DFT results

## AlIn6N7 (I-4m2)
r2SCAN results
remark: without LO-TO splitting
highest Γ-point phonon frequency: 655 cm-1

## rhombohedral Se (R-3)
HSE06+D3 results
remark: without LO-TO splitting
highest Γ-point phonon frequency: 266 cm-1
experimental value: Se (trigonal, P3121): highest zone-centre phonon = 233 cm⁻¹ (vibrational spectroscopy)

## SrMgSb (I4/mmm), at 8 GPa
PBEsol+D3 results
remark: without LO-TO splitting
highest Γ-point phonon frequency: 278 cm-1

## Al2Ga2P3Sb (R3m)
PET-MAD-S 1.6 (machine-learned potential) results
remark: without LO-TO splitting
highest Γ-point phonon frequency: 448 cm-1